crystal  symmetry  case  functional  remark  average volume per atom [Å3/atom]  measured
tetragonal BaTaO3  P4/mmm  -  DFT-r2SCAN  -  14  -
tetragonal Li3BiS4  I-42m  -  DFT-PBEsol  -  22  -
roquesite (copper indium sulfide)  -  -  DFT-PBEsol  -  21  volume 21.22 Å³/atom (diffraction)
monoclinic BeCdSe2  C2  -  DFT-PBEsol  -  22  -
tetragonal CaMgBiH  P4/nmm  -  DFT (LDA)  -  21  -
orthorhombic Sr2CuPdAl6  Amm2  -  SCAN+rVV10  -  20  -
tetragonal ordered Sr0.25Ca0.75S  P4/mmm  uniaxial strain ε = -0.75% along [110]  BEEF-vdW  -  25  -
tetragonal Cd2AsCl  I-42d  -  DFT-PBEsol  -  29  -
orthorhombic Cs2Rb2Br3I  Cmmm  -  DFT-PBEsol  -  46  -
triclinic RbCdSbBr3Cl3  P1  -  PET-OMat-S+D3(BJ) (machine-learned potential)  doubtful: it relaxed to a cell whose proportions differ from the given one's by over 8%  33  -
orthorhombic VRh  Cmmm  -  DFT (LDA)  -  13  VRh (P4/mmm): volume 13.58 Å³/atom (diffraction)
tetragonal ZrRuCoSi2  I-4m2  -  r²SCAN-L  -  15  -